Computed values

[anisotropic Eliashberg theory in r2SCAN] Sr7Pd5 (#12): superconducting transition temperature from anisotropic Eliashberg theory in r2SCAN, including any correction for spin-orbit coupling = 0.0 K
[r2SCAN+rVV10] SrIr2Sn2 (#129): volume = 21.9 Å³/atom
[an independent-particle absorption spectrum (r2SCAN+rVV10, shifted to HSE06's gap)] ilmenite-type ZnTiO3 (R-3): calculated offset of the absorption edge above Eg = 0.11 eV, birefringence value (Δn) at λ = 589 nm = 0.163, 589 nm refractive index = 2.27
[r2SCAN] Ti3C2N (#71): mass per unit volume = 5.08 g/cm³, energy relative to the most stable decomposition products = -5 meV/atom, E_coh per atom = 7.02 eV/atom, DOS at the Fermi level = 0.25 per eV per atom
[DD-RSH-CAM with spin-orbit coupling] Ag3BO3 (R-3c): calculated difference between the lowest direct and fundamental band gaps (E_dir − Eg) in DD-RSH-CAM = 0.21 eV
[r2SCAN] BaLaRh4 (#216), (111) surface plane: surface energy = 1.20 J/m2
[PBEsol] Ca3N (#164), wavelength: 1064, thickness: 10: CIE 1976 colour parameter b* = 23, chroma in the L*a*b* color space = 24, solar-weighted absorptance of a planar surface = 55 %, visible light transmission (VLT) at 10 nm film thickness = 67 %, hyperbolic window width ΔE = 0.00 eV, 1064 nm reflectivity contrast between light polarizations = 27 points
[r2SCAN+rVV10] Ag3SbTe3 (#161), (11-20) surface plane: surface energy = 0.38 J/m2
[r2SCAN] ZrSn2O6 (#162), (11-20) surface plane: surface energy = 1.36 J/m2
[r2SCAN] Sr(N3)2 (Fddd): mass per unit volume = 2.73 g/cm³, energy relative to the most stable decomposition products = 60 meV/atom, E_coh per atom = 4.59 eV/atom; vs observed: density = 2.73 g/cm³
[rev-vdW-DF2] titanium carbosilicide (#194): volume = 11.9 Å³/atom; vs observed: volume = 12.06 Å³/atom (diffraction)
[r2SCAN] Y3ScS6 (#58): magnetic moment = 0.00 μB per atom
[r2SCAN+rVV10] Al5As3S3 (Pmm2): energy separation to the next band at the valence band maximum = 0.34 eV, smallest energy separation to the next band among states near the valence band maximum = 0.24 eV, magnitude of the exchange splitting of the valence band edge = 0.00 eV
[HSE06] RbLaS4 (P4/nbm): formation energy from the elements = -1.40 eV/atom
[Boltzmann equation in the hybrid HSE06] Mn5O8 (#12) (remark: without scattering by spins): ratio of maximum to minimum directional lattice thermal conductivity at 300 K from the Boltzmann transport equation with HSE06 = 1.79, smallest principal value of the HSE06 BTE lattice thermal conductivity tensor at 300 K = 9.48 W m⁻¹ K⁻¹, direction-averaged lattice thermal conductivity κ_lat at 300 K from the HSE06 phonon BTE = 13.86 W m⁻¹ K⁻¹
[Boltzmann equation in PET-MAD, on a structure that the potential relaxed and DFT didn't] scheelite SrWO4 (I41/a), temperature: 300: isotropic average of the lattice thermal conductivity κl at 300 K from MLP-based BTE calculations = 3.04 W m⁻¹ K⁻¹, MLIP-BTE lattice thermal conductivity κL in the best-conducting direction at 300 K = 3.20 W m⁻¹ K⁻¹, lowest directional lattice thermal conductivity at 300 K from the Boltzmann transport equation with a machine-learning interatomic potential = 2.71 W m⁻¹ K⁻¹, ratio of κL along the most conductive direction to that along the least conductive at 300 K (Boltzmann transport, ML interatomic potential) = 1.18, mean phonon thermal conductivity κph at 300 K for isotopically pure material (Boltzmann transport, machine-learned force field) = 3.06 W m⁻¹ K⁻¹, MLIP-predicted mean relative line width of the phonon modes at 300 K from the Peierls-Boltzmann equation = 2.45 %; vs observed: thermal conductivity = 3 W/(m K) (single crystal, 298 K)
[Eliashberg theory (on r2SCAN's linear response, with PBEsol's spin-orbit correction)] Sc2BiO (#129): r2SCAN λ⟨ω²⟩ with spin-orbit correction where applied = 273 meV², r2SCAN logarithmically averaged phonon energy ħω_log, with the spin-orbit coupling correction if any = 17.8 meV
[HSE06] CuMg2InSe4 (#8), temperature: 300: lattice contribution to the thermal conductivity at 300 K, maximum over all directions (Boltzmann transport, HSE06) = 3.48 W m⁻¹ K⁻¹, orientation-averaged phonon thermal conductivity at 300 K excluding phonon-isotope scattering (BTE with the HSE06 hybrid functional) = 2.99 W m⁻¹ K⁻¹, four-phonon scattering rate normalized to the total rate for heat-carrying phonons at 300 K (BTE at the HSE06 level) = 18.0 %, mean free path above which phonons carry half of the heat at 300 K (Boltzmann transport, HSE06) = 57.1 nm, κL along a at 300 K (HSE06, BTE) = 2.93 W m⁻¹ K⁻¹, κ_lat along the b axis at 300 K from the phonon Boltzmann equation in HSE06 = 3.48 W m⁻¹ K⁻¹
[r2SCAN] Er3Pt (#62), (021) surface plane: surface energy = 1.18 J/m2
[r2SCAN] In3GaO6 (#206): shear modulus G = 72 GPa, modulus of elasticity = 190 GPa
[r2SCAN] Zr2PtSi2 (#12): volume = 17.1 Å³/atom
[HSE06] PbLa2Te4 (#122): calculated smallest direct gap = 1.78 eV, calculated Eg^SOC = 1.29 eV, mass per unit volume = 7.20 g/cm³, energy relative to the most stable decomposition products = 36 meV/atom
[r2SCAN] ZnBeO2 (Pna21): mass per unit volume = 4.91 g/cm³, energy relative to the most stable decomposition products = 27 meV/atom, E_coh per atom = 5.02 eV/atom
[r2SCAN] Cr3MnAl2 (#123): volume = 13.3 Å³/atom
[PBEsol] IrIn5 (#140): mass per unit volume = 9.60 g/cm³, energy relative to the most stable decomposition products = 28 meV/atom, DOS at the Fermi level = 0.46 per eV per atom
[optB86b-vdW] Ba4O3 (R-3m): formation energy from the elements = -2.31 eV/atom
[PBEsol] Li2SrAg2 (#123), (100) surface plane: surface energy = 0.68 J/m2
[r2SCAN] Pt3Au (#221): magnetic moment = 0.00 μB per atom
[r2SCAN+rVV10] TlBiP2Se6 (P21/c), (001) surface: ionization potential (IP) = 5.69 eV
[r2SCAN] Hf3C2N (#164): vF (rms) = 9.87 10⁵ m/s, plasma frequency along the a axis = 6.01 eV, plasma frequency ωp along b = 6.01 eV, ħω_p,c = 4.29 eV
[r2SCAN+rVV10] holmium oxysulfide (#164), (01-11) surface plane (remark: 4f levels left out): ionization potential (IP) = 5.48 eV
[r2SCAN] CeRhAl4Si2 (P4/mmm): formation energy from the elements = -0.67 eV/atom